Task: estimate the HSE06+D3(BJ) result for Pt2S3Se3Ti (Cm) (using the HfPt2S3Se3 cell parameters).
Answer: theoretical minimum direct band gap 1.070 eV

Task: estimate the DD-RSH-CAM result for AgAlS2 (P3m1).
Answer: theoretical minimum direct band gap 3.048 eV
When AgAlS2 (chalcopyrite, I-42d) is measured, the band gap is 3.13 eV.

Q: What does sX-LDA give for LiCa2AgBr6 (R3) (+4.5% uniaxial strain along [1-100], other dimensions held)?
A: The theoretical minimum direct band gap is 4.280 eV.

Q: What does HSE06+D3(BJ) give for Pb2S5SeZr (P3m1)?
A: The theoretical minimum direct band gap is 1.170 eV, the harmonic mean of the directional hole effective masses is 0.612 m_e, the shear modulus (VRH average) is 20.73 GPa, the aggregate Young's modulus Y (VRH) is 53.34 GPa, the elastic modulus C11 is 119.9 GPa and the elastic modulus C12 is 35.91 GPa.

Q: What does DFT (PBEsol) give for AgAsSc2Se2 (I-4m2)?
A: The theoretical minimum direct band gap is 1.437 eV.

Q: What does AM05 give for O5SSc2Sr3 (P4/mmm)?
A: The theoretical minimum direct band gap is 3.468 eV.

Q: What does DD-RSH-CAM+SOC give for Mg3O8Sn2Zn (R-3m)?
A: The theoretical minimum direct band gap is 4.855 eV.

Q: What does hybrid DFT (HSE06) give for BaZnTe2O7 (Ama2) (-1% biaxial strain in the (001) plane)?
A: The theoretical minimum direct band gap is 3.799 eV, the energy relative to the unstrained structure is 1.826 meV atom⁻¹ and the half-trace of the in-plane stress tensor (compression negative) is -2.066 GPa.

Task: estimate the DFT (r2SCAN) result for AsGe4Sb3Sr2 (Cm).
Answer: theoretical minimum direct band gap 0.281 eV

Task: estimate the hybrid DFT (HSE06) result for InGa2P3 (Cmc21) (-2.4% biaxial strain in the (100) plane).
Answer: theoretical minimum direct band gap 1.822 eV

Q: What does DD-RSH-CAM give for Rb3CuI2 (Immm) (+1% biaxial strain in the (001) plane)?
A: The theoretical minimum direct band gap is 3.825 eV.

Q: What does evGW0@r2SCAN give for fluorite-type Cl2Sr (uniaxially strained by -2.4% along [110])?
A: The theoretical minimum direct band gap is 8.571 eV.
Experimentally, unstrained Cl2Sr (Fm-3m) has a band gap of 7.5 eV (Cl K and L2).